Compound; Symmetry; Case; Theory; Remark; Result; measured
Hf2Zr3O10; I4/mmm; +2.4% biaxial strain in the (001) plane; PBEsol; -; "lattice constant a 3.655 Å; lattice parameter c 25.03 Å; mass density 7.852 g/cm^3; mean nearest-neighbor separation 2.212 Å; shortest Zr–neighbor distance in the first coordination shell 2.218 Å; maximum first-shell Zr–neighbour separation r_max 2.220 Å"; -
CrHg₂O₄; #15; -; PBEsol; -; calculated E_gap 0.7 eV; -
HgTe; #154; biaxial ε∥ = +2%, (0001) plane; r2SCAN; -; cell volume per atom 34 Å3/atom; unstrained HgTe (F-43m): volume 33.70 Å³/atom (diffraction)
Hf3Zr2N5; C2/m; -1% uniaxial strain along [100]; AM05; -; density of states N(E) averaged over approximately EF ± 0.2 eV 0.315 states/eV per atom; -
Sn₂Au₃Ni₃; #6; -; r2SCAN; doubtful: it includes the strain energy of another functional's geometry; formation enthalpy 0.0 eV atom⁻¹; -
GeHf₅N₈; #6; -; PBE; -; cell volume per atom 16 Å3/atom; -
SrPdGa3; Cmcm; +2% uniaxial strain along [100]; SevenNet-l3i5 (machine-learned potential); doubtful: it relaxed to a cell whose proportions differ from the given one's by over 8%; cell volume per atom 21 Å3/atom; -
PtCoB; #69; -; PET-OMat-S (machine-learned potential); doubtful: it relaxed to a cell whose proportions differ from the given one's by over 8%; wavenumber of the lowest-lying optical phonon at the Brillouin zone centre (negative if imaginary) -84.70 cm⁻¹; -
Al₃FeLa₂; #166; -; PET-OMat-S (machine-learned potential); without LO-TO splitting; highest optical phonon frequency at Γ 298 cm⁻¹; -
CsCl-type AlRh; -; -; PBE+SOC; -; "density of states N(E) averaged over approximately EF ± 0.2 eV 0.246 states/eV per atom; average electron speed at the Fermi level 5.343 10⁵ m/s"; -
MgPd₃; #139; keeping the Pd₃Tl lattice; r2SCAN; -; density of states N(E) averaged over approximately EF ± 0.2 eV 0.878 states/eV per atom; -
GeS; -; freestanding sheet, under an in-plane biaxial strain of -2.4%; LDA; -; VBM depth below vacuum 5.5 eV; -
Rb2ZnPtCl6; P-3m1; -; SevenNet-l3i5 (machine-learned potential); -; cell volume per atom 27 Å3/atom; -
ordered AlP₀.₅Sb₀.₅; #160; +3.6% shear deformation between [1-100] and [11-20]; SevenNet-l3i5+D3(BJ) (machine-learned potential); without LO-TO splitting; highest optical phonon frequency at Γ 395 cm⁻¹; -
InLiO₂; #166; -1.5% strain applied along the [0001] axis; PBE+D3(BJ); -; "E_strain 1.028 meV atom⁻¹; uniaxial stress (tension positive) -1.985 GPa"; -
Ta2Nb4C3; Cm; -; PBE; -; cell volume per atom 14 Å3/atom; -
Ge4S3Se5; C2; +1% biaxial strain in the (001) plane; LDA; -; cell volume per atom 25 Å3/atom; -
Cs2O; R-3m; -3% biaxial strain in the (0001) plane; LDA; -; calculated minimum direct energy gap 0.934 eV; unstrained Cs2O (R-3m): smallest direct gap 2.2 eV (powder, 4.2 K, optical absorption)
WVSe₂Te₂; #156; -; rev-vdW-DF2; -; net spin moment 0.1 Bohr magnetons per atom; -
ReV₆O₁₂; #148; -; PBE+U; -; "lattice constant a 9.119 Å; lattice parameter c 8.458 Å"; -
Pd₂Ge; #194; at 12 GPa; r2SCAN; -; density of states N(E) averaged over approximately EF ± 0.2 eV 0.439 states/eV per atom; -
Si₂CN₄; #41; biaxial ε∥ = +3.6%, (001) plane; MACE-MPA-0 (machine-learned potential); -; cell volume per atom 14 Å3/atom; -
LaPb2NbO6; Amm2; -; PBE; -; cell volume per atom 19 Å3/atom; -
Hf₂ScRbO₆; #38; at 2.5 GPa; r2SCAN; -; calculated minimum direct energy gap 4.171 eV; -
ScMg₄RbAs₄; #10; biaxial ε∥ = +3%, (001) plane; PBEsol; -; "maximum first-shell Rb–neighbour separation r_max 3.721 Å; εzz (z normal to the (001) plane) -1.987 %"; -
Ga₃PAs₂; #44; -; GW (G0W0 from PBE); -; calculated E_gap 1.8 eV; -
ordered In₀.₇₅Ga₀.₂₅Te; -; freestanding sheet; PBEsol; doubtful; VBM depth below vacuum 5.5 eV; -
WNiO₄; #13; alternating spin-up and spin-down (001) planes; B3LYP; -; net spin moment 0.0 Bohr magnetons per atom; -
Ga₂YLaO₆; #121; -; r2SCAN+rVV10; -; CBM effective mass 0.74 m_0; -
ordered W₀.₂₅Mo₀.₇₅Te₂; #6; (001) in-plane biaxial strain of +3%, no out-of-plane cell relaxation; PBE+D3(BJ); -; "mean nearest-neighbor separation 2.741 Å; shortest Mo–neighbor distance in the first coordination shell 2.700 Å; maximum first-shell Mo–neighbour separation r_max 2.968 Å"; -
Ni₂CoIrSi₄; #6; -; PET-MAD-S 1.6 (machine-learned potential); -; cell volume per atom 12 Å3/atom; -
ordered Sn₀.₅Ge₀.₅; #187; -; LDA; -; density of states N(E) averaged over approximately EF ± 0.2 eV 0.057 states/eV per atom; -